PW91 predicts that Ge$_{3}$C (space group P-4m2) (+2% strain applied along the [100] axis) has a mean density of states in a window of roughly ±0.2 eV centred on E$_{F}$ of 0.117 states/eV per atom.
MACE-MPA-0 (machine-learned potential) predicts that Pb$_{2}$GeSe$_{3}$ (space group P-3m1) (ε$_{biax}$ = +1% in the (10-10) plane, all other strains zero) has a ΔE vs. the undeformed cell of 1.913 meV atom⁻¹ and an average of the two in-plane principal stresses (tension taken as positive) of 1.090 GPa.
PBE predicts that rhombohedral potassium hexafluoroarsenate(V) (space group R-3) (-1.5% strain applied along the [11-20] axis) has a mean atomic volume of 15.4 Å³ per atom. Measurements on unstrained KAsF6 (R-3) find a volume of 14.17 Å³/atom (291 K, diffraction).
PBEsol predicts that CuAl2-type chromium diantimonide (AFM, alternating (001) planes) has a mean density of states in a window of roughly ±0.4 eV centred on E$_{F}$ of 1.096 states/eV per atom, a largest on-site spin moment of 0.000 μ_B and an E − E(FM start) of 145.6 meV per Cr atom. Experiment gives CrSb2 (phase not stated) an ordered moment of 1.94 μB (for Cr, 4 K, neutron diffraction).
rev-vdW-DF2 gives Sc2Bi2Te3 (space group R-3m) a mean density of states in a window of roughly ±0.2 eV centred on E$_{F}$ of 1.087 states/eV per atom.
r2SCAN gives InCo3Ga2O9 (space group Cmcm) a largest on-site spin moment of 2.820 μ_B.
r2SCAN predicts that PbTiCSn (space group P3m1) (remark: doubtful: it includes the strain energy of another functional's geometry) has a formation energy from the elements of 0.45 eV atom⁻¹.
rev-vdW-DF2 predicts that CrS$_{2}$ (chromium disulfide) (space group P-3m1) ((0001) in-plane biaxial strain of -0.8%) has a total magnetic moment per atom of 0.68 μ_B/atom.
optB86b-vdW gives FeGeSi (space group Cmmm) a mean density of states in a window of roughly ±0.4 eV centred on E$_{F}$ of 0.530 states/eV per atom, an electron spin polarization in an energy window around E$_{F}$ of -30.09 % and a largest on-site spin moment of 1.047 μ_B.
PET-OMAD-S+D3(BJ) (machine-learned potential) gives In$_{2}$PN (space group P3m1) (external pressure of 1 GPa) a mean atomic volume of 19.5 Å³ per atom.
PBE+D3(BJ) predicts that NbMoSe$_{2}$Te$_{2}$ (space group P-6m2) (remark: doubtful: the cell is unstable against strain in DFT) has an elastic stiffness constant C$_{11}$ of 57.51 GPa, an elastic stiffness constant C$_{12}$ of 73.74 GPa, an elastic stiffness constant C$_{13}$ of 24.59 GPa, an elastic stiffness constant C$_{33}$ of 57.33 GPa and an elastic stiffness constant C$_{44}$ of 22.24 GPa.
SevenNet-l3i5 (machine-learned potential) gives Ti$_{2}$NbCN$_{2}$ (space group P3m1) a compression modulus of 287 GPa.
PET-OMAD-S (machine-learned potential) predicts that GeSi2O6 (space group C2) has a mean atomic volume of 13.1 Å³ per atom.
PBEsol predicts that SnGe6Pb (space group P3m1) has a mean atomic volume of 26.1 Å³ per atom.
r2SCAN predicts that HfMo$_{3}$N$_{4}$ (space group P-3m1) ((0001) in-plane biaxial strain of -4.5%) has a cell parameter a of 2.771 Å, a length of lattice vector c of 11.74 Å, a density of 11.11 g/cm3, an average nearest-neighbor distance of 2.155 Å, a shortest center-to-vertex distance in the Mo coordination polyhedron of 2.138 Å and a longest Mo–X distance (X = first-shell neighbor) of 2.169 Å.
r2SCAN gives Cu3PTe4 (space group I-42m) (+2% biaxial strain in the (100) plane, other dimensions held) an average nearest-neighbor distance of 2.575 Å, a shortest center-to-vertex distance in the Te coordination polyhedron of 2.565 Å and a longest Te–X distance (X = first-shell neighbor) of 2.617 Å.
PBEsol predicts that InGa$_{2}$Al$_{3}$As$_{6}$ (space group Cm) ((001) in-plane biaxial strain of -0.5%) has a calculated smallest direct gap of 0.648 eV.
PBEsol gives Ge$_{3}$Si$_{3}$N$_{8}$ (space group Pm) a cell parameter a of 7.822 Å, a b lattice parameter of 2.996 Å, a length of lattice vector c of 7.847 Å, a density of 4.313 g/cm3, an average nearest-neighbor distance of 1.770 Å and a β (conventional cell) of 119.9 °.
PBEsol predicts that Zn$_{2}$ScAl$_{3}$O$_{8}$ (space group R-3m) (fixed Zn$_{2}$GaAl$_{3}$O$_{8}$ cell) has an average nearest-neighbor distance of 1.920 Å and a Sc-site bond length averaged over the 6 nearest neighbours of 2.040 Å.
rigid-ion Morse (force field) predicts that TiSiO$_{4}$ (titanium orthosilicate) (space group P2) (remark: without LO-TO splitting) has a highest optical phonon frequency at Γ of 1028 1/cm.
PBE predicts that LiCdPO$_{4}$ (space group I-4) ((110) in-plane biaxial strain of -0.8%) has a length of lattice vector c of 7.546 Å, a density of 3.721 g/cm3, an average nearest-neighbor distance of 1.715 Å, a shortest center-to-vertex distance in the Cd coordination polyhedron of 2.224 Å, a longest Cd–X distance (X = first-shell neighbor) of 2.226 Å and a (110) out-of-plane strain of 0.841 %.
LDA gives GaB3N2As2 (space group Pmm2) (at 2 GPa) a mean atomic volume of 12.7 Å³ per atom.
PBE predicts that In$_{3}$Al$_{4}$P$_{4}$As$_{3}$ (space group R3m) has a mean atomic volume of 24.3 Å³ per atom.
HSE06@PBE predicts that Hf$_{3}$ZrS$_{8}$ (space group C2/m) (+1% strain applied along the [001] axis) has a calculated band gap E$_{g}$ of 1.71 eV.